Crystal; Space group; System; Method; Remark; Result; lab value
Mo1 O6 Y3; No. 148; W_Mo (site 2 of 2), 1 of 4 replaced; HISS; -; "calculated largest eigenvalue gap in the neighborhood of the Fermi level 3.219 eV; calculated ε(lowest unoccupied) − ε(highest occupied) 3.219 eV; largest on-site spin moment 2.050 μ_B"; -
Cs2 Se4 Tl1 V1; No. 121; -; HISS; -; "calculated largest eigenvalue gap in the neighborhood of the Fermi level 3.007 eV; calculated ε(lowest unoccupied) − ε(highest occupied) 3.007 eV"; -
triclinic niobium trisulfide; -; Ti_Nb (site 2 of 2), 1 of 8 replaced; HSE06+D3(BJ); doubtful: the cell isn't fully relaxed; "calculated largest eigenvalue gap in the neighborhood of the Fermi level 0.360 eV; calculated ε(lowest unoccupied) − ε(highest occupied) 0.000 eV"; undoped NbS3 (P-1): band gap 1.0 eV (photoconduction edge)
Pb3 S2 Te3 Zn2; No. 8; -; DFT-PBEsol; -; "calculated largest eigenvalue gap in the neighborhood of the Fermi level 0.512 eV; calculated ε(lowest unoccupied) − ε(highest occupied) 0.512 eV"; -
Ag1 Ge1 In1 S4; No. 82; Al_In, 1 of 5 replaced; DFT-HSE06; -; "calculated largest eigenvalue gap in the neighborhood of the Fermi level 2.808 eV; calculated ε(lowest unoccupied) − ε(highest occupied) 2.808 eV"; -
Se1 Te5 Zn6; No. 8; Au_Zn (site 3 of 6), 1 of 18 replaced; DFT-HSE06; -; "calculated largest eigenvalue gap in the neighborhood of the Fermi level 1.569 eV; calculated ε(lowest unoccupied) − ε(highest occupied) 0.000 eV"; -
I1 Si1 Te1; No. 12; Se_Te, 5.56% Se substitution; HSE06+D3(BJ); doubtful: differences from other cells or methods may come from unequal k-meshes, smearings or other settings; "calculated largest eigenvalue gap in the neighborhood of the Fermi level 1.766 eV; calculated ε(lowest unoccupied) − ε(highest occupied) 1.766 eV"; -
PbHfO3; Ima2; neutral Pb vacancy, 30-atom cell; DFT-HSE06; doubtful; calculated largest eigenvalue gap in the neighborhood of the Fermi level 2.065 eV; undoped PbHfO3 (perovskite, Pbam): band gap 3.4 eV (optical measurement)
tin sesquisulfide (Sn2S3); -; atomically thin sheet; DFT-HSE06; -; "calculated largest eigenvalue gap in the neighborhood of the Fermi level 1.751 eV; calculated ε(lowest unoccupied) − ε(highest occupied) 1.751 eV"; -
Ga4 In4 Se1 Te7; No. 6; neutral V_Ga (site 1 of 4), cell size N_atoms = 32; HSE06+D3(BJ); -; "calculated largest eigenvalue gap in the neighborhood of the Fermi level 0.783 eV; calculated ε(lowest unoccupied) − ε(highest occupied) 0.000 eV"; -
N6 Zn1; No. 5; neutral V_N (site 8 of 8), cell size N_atoms = 42; DFT-HSE06; -; "calculated largest eigenvalue gap in the neighborhood of the Fermi level 2.450 eV; calculated ε(lowest unoccupied) − ε(highest occupied) 2.450 eV; net μ_spin per cell 1 μ_B; largest on-site spin moment 0.203 μ_B"; -
orthorhombic calcium metagermanate perovskite; -; P_O (4-fold site), 1 of 24 replaced; DFT-r2SCAN; -; "calculated largest eigenvalue gap in the neighborhood of the Fermi level 1.470 eV; calculated ε(lowest unoccupied) − ε(highest occupied) 1.470 eV"; -
S10 Ti4 Zr1; No. 164; neutral O_i, cell size N_atoms = 45; r2SCAN0; -; "calculated largest eigenvalue gap in the neighborhood of the Fermi level 1.304 eV; calculated ε(lowest unoccupied) − ε(highest occupied) 1.304 eV"; -
AcYTl2Se4; P2/m; neutral Y-on-Tl antisite (site 1 of 2), 32-atom cell; DD-PBE0; doubtful: the moment doesn't fit the electron count, so bands are partly filled on this k-mesh; "calculated largest eigenvalue gap in the neighborhood of the Fermi level 1.513 eV; calculated ε(lowest unoccupied) − ε(highest occupied) 0.000 eV; net μ_spin per cell 1 μ_B; largest on-site spin moment 0.080 μ_B"; -
Cu1 O8 Sr1 W2; No. 2; -; DFT-r2SCAN; -; calculated largest eigenvalue gap in the neighborhood of the Fermi level 1.410 eV; -
Bi1 Br6 K1 Na2; No. 146; neutral K_i, cell size N_atoms = 30; LC-ωPBE; doubtful; calculated largest eigenvalue gap in the neighborhood of the Fermi level 6.399 eV; -
Cu2 Mo1 Se4; -; vanadium dopant on a molybdenum site in a sheet, 1 of 4 replaced; DFT-HSE06; -; "calculated largest eigenvalue gap in the neighborhood of the Fermi level 1.187 eV; net μ_spin per cell 1 μ_B; largest on-site spin moment 0.129 μ_B"; -
Rb5RhSeO2; P4/mmm; neutral Se vacancy, 36-atom cell; DFT-HSE06; -; "calculated largest eigenvalue gap in the neighborhood of the Fermi level 1.600 eV; calculated ε(lowest unoccupied) − ε(highest occupied) 0.564 eV; net μ_spin per cell 8 μ_B; largest on-site spin moment 1.474 μ_B"; -
Cd6 Mg1 Te7; No. 8; -; r2SCAN+D3(BJ); -; "calculated largest eigenvalue gap in the neighborhood of the Fermi level 1.365 eV; calculated ε(lowest unoccupied) − ε(highest occupied) 1.365 eV"; -
stannite-type copper zinc germanium selenide; -; Mn_Zn, 1 of 4 replaced; DFT-HSE06; -; "calculated largest eigenvalue gap in the neighborhood of the Fermi level 0.839 eV; calculated ε(lowest unoccupied) − ε(highest occupied) 0.839 eV; net μ_spin per cell 5 μ_B; largest on-site spin moment 4.454 μ_B"; undoped Cu2ZnGeSe4 (phase not stated): band gap 1.63 eV (direct)
Mo1 S4 W1; No. 38; vanadium dopant on a tungsten site, 25% V substitution; HSE06+D3(BJ); -; "calculated largest eigenvalue gap in the neighborhood of the Fermi level 1.084 eV; calculated ε(lowest unoccupied) − ε(highest occupied) 0.000 eV"; undoped Mo1 S4 W1 (alloy, P63/mmc): band gap 1.4 eV (photoluminescence at ambient conditions)
O8 Sc1 Si2 Ta1; No. 82; neutral V_Si (site 1 of 2), cell size N_atoms = 48; DSH; -; "calculated largest eigenvalue gap in the neighborhood of the Fermi level 4.650 eV; calculated ε(lowest unoccupied) − ε(highest occupied) 4.650 eV; net μ_spin per cell 4 μ_B; largest on-site spin moment 0.863 μ_B"; -
LiMnPO5; P-1; Si substituting for P, 1 in 4; optPBE-vdW; doubtful; calculated largest eigenvalue gap in the neighborhood of the Fermi level 0.775 eV; -
LiMnO4; Cmcm; Na substituting for Li, 1 in 8; B1WC; -; "calculated largest eigenvalue gap in the neighborhood of the Fermi level 2.693 eV; calculated ε(lowest unoccupied) − ε(highest occupied) 2.693 eV"; -